DFT results

* Ta2Nb2MoWN6 in P-6: revPBE density of states within about 0.4 eV of the Fermi level 0.411 states/eV per atom
* cubic PbF2 in #225, biaxially strained by -1.2% in the (001) plane: WC+SOC theoretical band gap 4.12 eV [experiment: unstrained PbF2 (Fm-3m): band gap = 5.84 eV (298 K, reflectance)]
* orthorhombic Fe6Co5Ni in #65, (001) biaxial strain, ε∥ = +1%, ε⊥ = 0: PBEsol net moment 2.15 μB per atom
* LaIr3Ge2 in P6/mmm: r²SCAN lowest optical phonon at the zone centre (negative if imaginary) 49.23 cm⁻¹
* rhombohedral CuSbOSe in #160: r2SCAN+D4 (remark: doubtful) mean electron mass 0.85 electron masses
* tetragonal V2MoSe6 in #136: LDA+U density of states within about 0.4 eV of the Fermi level 0.597 states/eV per atom, spin polarisation near the Fermi level 9.18 %, largest spin moment on one atom 1.566 μB
* monoclinic W3Ag in #10: PBEsol density of states within about 0.2 eV of the Fermi level 0.654 states/eV per atom, mean Fermi velocity 3.760 10⁵ m/s
* orthorhombic WMoN2 in #26, (010) biaxial strain, ε∥ = -2.4%, ε⊥ = 0: PBEsol density of states within about 0.2 eV of the Fermi level 0.391 states/eV per atom, mean in-plane stress, positive in tension -26.03 GPa
* cubic VC, at 3 gigapascals: PBE (remark: without LO-TO splitting) top optical phonon 552 cm⁻¹
* face-centered cubic Al, biaxially strained by -1% in the (001) plane: MACE-MPA-0 (machine-learned potential) volume 16.3 Å³ per atom [experiment: unstrained Al (Fm-3m): volume = 16.60 Å³/atom (diffraction)]
* tetragonal AlNbO4 in #115: GW (G₀W₀@PBE) theoretical smallest direct gap 3.485 eV
* GeSi3O8 in C2/m, +2% uniaxial strain along [001], other dimensions held: rigid-ion Morse (force field) energy relative to the unstrained cell 4.573 meV/atom, uniaxial stress, positive in tension 8.349 GPa
* CaRuO3 in Cmcm: LAK theoretical band gap 0.00 eV [experiment: CaRuO3 (Pnma): band gap = 0 eV (a metal, no gap)]
* orthorhombic Ag5CuSn2 in #25, biaxially strained by -3% in the (100) plane: PBEsol volume 17.1 Å³ per atom
* galena (PbS) in #225, initial structure: rock salt: PET-MAD-S 1.6 (machine-learned potential) energy of formation -0.71 eV per atom [experiment: formation enthalpy = -100 kJ/mol, or -0.518 eV/atom (298 K)]
* Ti2Nb2VN5 in I4mm, +1% biaxial strain in the (100) plane: BLYP volume 10.6 Å³ per atom
* monoclinic In4Ga2P3As3 in #8, biaxially strained by -1.5% in the (001) plane: PBEsol (remark: doubtful: the gap is so narrow that the bands may be inverted) mean electron mass 0.03 electron masses
* V2Se3Te, 2D slab, isotropic in-plane strain of +2.4%: r²SCAN (remark: doubtful) electron affinity 5.18 eV
* trigonal LuYO3 in #156: PBEsol lowest optical phonon at the zone centre (negative if imaginary) 122.8 cm⁻¹, mean electronic relative permittivity 4.440, long-wavelength refractive index (mean over directions) 2.107, birefringence (extraordinary less ordinary index) -0.036
* trigonal AsBNP in #156: PET-OMat-S (machine-learned potential) lowest optical phonon at the zone centre (negative if imaginary) 115.7 cm⁻¹
* trigonal Al2S3 in #164: PBE+D3(BJ) density 2.749 g/cm³, mean distance to the nearest neighbour 2.356 Å, lattice constant a 3.461 Å, lattice constant c 8.744 Å, mean distance from the Al site to its 6 nearest neighbours 2.448 Å [experiment: Al2S3 (hexagonal, P63mc): density = 2.37 g/cm³]
* rhombohedral CdZnSe2 in #166: PBEsol (remark: without LO-TO splitting) top optical phonon 166 cm⁻¹
* TiW in Cmmm, +3.6% uniaxial strain along [001]: LDA lowest optical phonon at the zone centre (negative if imaginary) 151.1 cm⁻¹
* hexagonal Sr2AgAuP2 in #187: PET-OMat-S (machine-learned potential) shear modulus (Hill average) 34.52 GPa, Young's modulus (Hill average) 86.98 GPa, elastic constant C11 132.5 GPa, elastic constant C12 50.22 GPa, elastic constant C13 30.85 GPa, elastic constant C33 79.11 GPa
* tetragonal B3P2As in #119, +0.5% [100] uniaxial strain: MACE-MPA-0+D3(BJ) (machine-learned potential) volume 12.1 Å³ per atom
* orthorhombic Te2V2O9 in #43: HSE06 theoretical band gap 3.36 eV [experiment: optical gap = 2.0 eV (roughly, from the cutoff near 620 nm, at an unstated temperature, by optical transmission, on a single crystal)]
* trigonal ZrSnTe4 in #156, biaxially strained by -1.6% in the (0001) plane: PBE+D3(BJ) strain normal to the (0001) plane 1.371 %
* beta-Si3N4: WC theoretical band gap 4.20 eV [experiment: Si3N4 (amorphous): band gap = 5.0 eV (approximate value)]
* CuPt-ordered InGaAs2, biaxially strained by -2% in the (0001) plane: MACE-MPA-0 (machine-learned potential) (remark: without LO-TO splitting) top optical phonon 244 cm⁻¹
* orthorhombic ZrTiO4 in #51, (001) biaxial strain, ε∥ = -4.5%, ε⊥ = 0: PET-MAD-S 1.6 (machine-learned potential) energy relative to the unstrained cell 80.84 meV/atom, mean in-plane stress, positive in tension -25.25 GPa
* monoclinic LaTaO4, +1.5% [100] uniaxial strain: PBEsol lattice constant a 7.742 Å, lattice constant b 5.513 Å, lattice constant c 7.774 Å, density 7.837 g/cm³, mean distance to the nearest neighbour 2.035 Å, shortest distance from O to its first shell of neighbours 1.930 Å [experiment: LaTaO4 (monoclinic P21/c): a = 7.63, b = 5.579, c = 7.822 Å (ceramic, 303 K, powder diffraction, on the paper's own axes)]
* tetragonal LuMn4Al8 in #139, at 4 gigapascals: PBEsol lattice constant a 8.595 Å, lattice constant c 4.833 Å, density 5.679 g/cm³, mean distance to the nearest neighbour 2.528 Å